Simulation summary

crystal & space group & case & theory & remark & volume [Å3/atom] & observed \\
\hline
MoS$_2$Se$_6$Ti$_2$W & Pmm2, orthorhombic & (010)-plane biaxial strain: -2% & HSE06+D3(BJ) & - & 18.5 & - \\
ZrMoN & P4/nmm & - & BLYP & - & 14.1 & - \\
NbNi$_6$Sn & P4/mmm, tetragonal & - & r²SCAN & - & 12.3 & - \\
BeO & P42/mnm & - & PET-OMat-S (machine-learned potential) & - & 7.3 & volume 6.97 Å³/atom (diffraction) \\
In2SnI4 & C2/m & - & PBEsol & doubtful: the cell's symmetry or starting geometry may have kept it from a lower structure & 42.8 & - \\
Ag$_2$B$_2$S$_3$Se & C2, monoclinic & - & HSE06 & - & 16.8 & - \\
Al2C & P63/mmc & - & SCAN+rVV10 & - & 13.0 & - \\
Pd$_2$PtV & P4/mmm, tetragonal & (100)-plane biaxial strain: -2.4% & HSE06 & doubtful: the cells may be in different spin or electronic states, so their differences needn't come from the stated change & 14.5 & - \\
Nb2CSb MAX phase & P63/mmc & - & PBEsol & - & 15.5 & - \\
Al$_2$Pt$_5$Y & I4/mmm, tetragonal & - & HSE06 & - & 15.7 & - \\
Al$_5$GaP$_6$ & Pmm2, orthorhombic & - & LDA & - & 20.1 & - \\
H$_6$OsTh & R$\bar{3}$m, rhombohedral & (10$\bar{1}$0)-plane biaxial strain: +1% & PBEsol & - & 8.4 & - \\
4H-SZn & P6$_3$mc, hexagonal & - & r²SCAN & - & 19.6 & volume 19.81 Å³/atom (4-layer polytype, diffraction) \\
O$_8$V$_2$Zn$_3$ & P$\bar{1}$, triclinic & - & r²SCAN & - & 12.3 & - \\
ZrHfNb2N4 & P3m1 & - & r²SCAN & - & 11.2 & - \\
rock-salt PbSe & Fm-3m & - & PET-MAD-S 1.6 (machine-learned potential) & - & 29.6 & volume 28.71 Å³/atom (diffraction) \\